DFT results

At the DFT (PBE) level, rhombohedral ordered In₀.₅Al₁.₅O₃ (R3) (remark: doubtful: it includes the strain energy of another functional's geometry) shows a formation energy of -2.54 eV per atom.

At the WC level, AuMn (Pm-3m) (remark: not the ground state) shows a calculated energy gap of 0.00 eV. Measurements on AuMn (phase not stated) find a band gap of 0 eV (metallic, no gap).

According to DFT (PBEsol), orthorhombic Ti₃NbSi₂Ge₂ (Pmmm) (-1% [001] uniaxial strain) has a volume per atom of 15.2 Å³/atom.

At the DFT (PBE) level, monoclinic TaLa₂AsO₈ (Cm) (-3% biaxial strain in (001), no Poisson relaxation) shows a calculated energy gap of 2.12 eV.

According to ADP (force field), Cu (Fm-3m) (at 3 GPa) has a volume per atom of 11.6 Å³/atom. Measurements on Cu (Fm-3m) at ambient pressure find a volume of 11.79 Å³/atom (293 K, diffraction).

According to SevenNet-0 (machine-learned potential), trigonal HgZn₅S₆ (P3m1) has a C44 of 22.64 GPa.

At the PET-OMat-S (machine-learned potential) level, trigonal ordered Mg₀.₅Zn₀.₅S₀.₇₅Te₀.₂₅ (P3m1) shows a volume per atom of 24.0 Å³/atom.

According to DFT (r2SCAN), trigonal Al₁₀MoNb (P312) (remark: doubtful: it includes the strain energy of another functional's geometry) has a formation energy of -0.26 eV per atom.

At the DFT (PBEsol) level, monoclinic Al₂GaBAs₄ (Cm) (remark: doubtful: the gap is so narrow that the bands may be inverted) shows an electron band mass of 0.22 mₑ.

At the optB88-vdW level, Al2AsSb (R3m) shows a calculated energy gap of 0.45 eV.

According to WC, tetragonal CuCoAl₂ (P4/mmm) has a density of states within about 0.2 eV of the Fermi energy of 0.465 states/eV per atom, a Fermi-surface average of vF of 4.637 10⁵ m/s, a spin polarization P close to the Fermi level of 2.52 % and a highest spin moment of any atom of 0.270 μB.

At the DFT (PBEsol) level, rhombohedral ordered In₀.₅Al₀.₅N (R3m) (pressure: 8 GPa) shows a length of lattice vector a of 3.248 angstrom, a lattice parameter c of 16.20 angstrom, a density of 5.715 g cm⁻³, an average nearest-neighbor distance ⟨dNN⟩ of 1.925 angstrom and an avg. NN distance at the N site (4 neighbors) of 2.006 angstrom.

At the DFT (PBE) level, LaBiSc2O6 (P-3m1) (remark: without LO-TO splitting) shows an ω_max(Γ) of 646 cm-1.

According to DFT (PBEsol), Li2TiGeO5 (P4/nmm) (at 10 GPa) has a volume per atom of 9.8 Å³/atom.

According to DFT (PBE), orthorhombic ordered Si₀.₅Ge₀.₅ (Pmma) (-3% biaxial strain in (100), no Poisson relaxation) has a strain energy per atom of 25.30 meV atom⁻¹ and an average in-plane stress (tensile positive) of -6.476 GPa.

At the DFT (PBEsol) level, tetragonal ordered Mg₀.₂Cd₀.₈Se₀.₄Te₀.₆ (I4̄m2) shows a calculated smallest valence-to-conduction band gap at the same k-point of 0.709 eV.

According to PBE+D3(BJ), trigonal SnZrS₂Se₂ (P3m1) (+2% [11̄00] uniaxial strain) has an avg. transverse strain εT of -0.456 %.

At the DFT (PBE) level, rhombohedral HfSiC₂ (R3m) (pressure: 9 GPa) shows a lowest optical-branch frequency at the BZ center (negative for an imaginary mode) of 119.3 cm-1.

At the DFT (r2SCAN) level, rhombohedral Ti₂MnCdO₆ (R3) shows an electron band mass of 2.27 mₑ.

At the PET-OMat-S (machine-learned potential) level, rhombohedral NbZrBSi (R3m) shows a lowest optical-branch frequency at the BZ center (negative for an imaginary mode) of 170.2 cm-1.

At the DFT (PBEsol) level, orthorhombic ordered Sn₀.₂₅Si₀.₇₅O₂ (Cmmm) (at the lattice parameters of GeSi₃O₈) shows an electron band mass of 0.41 mₑ.

According to PET-OMat-S (machine-learned potential), a 2D form of ordered InSe₀.₅S₀.₅ (ε_biax = +2.4% in plane) has a lowest optical-branch frequency at the BZ center (negative for an imaginary mode) of 39.39 cm-1.

According to LAK, tetragonal HfGeSi₂O₈ (I4̄m2) ((001) plane strained biaxially by -3%) has an electron band mass of 0.41 mₑ.

At the DFT (PBE) level, orthorhombic Sr₂Si (+1.5% biaxial strain in (010), no Poisson relaxation) shows a strain energy per atom of 2.239 meV atom⁻¹ and an average in-plane stress (tensile positive) of 0.936 GPa.